1. Pu2Pt2Sn (P4/mbm): DFT (LDA) volume 21 Å³ per atom
2. SrCaPtCuAl4 (C2), Amm2 order: DFT-r2SCAN volume 21 Å³ per atom
3. Nb3In (Pm-3n): DFT-PBEsol volume 18 Å³ per atom; vs experiment: volume = 18.64 Å³/atom (diffraction)
4. CdHg2S2Se (R3m), -1.5% biaxial strain in the (0001) plane: GAM volume 29 Å³ per atom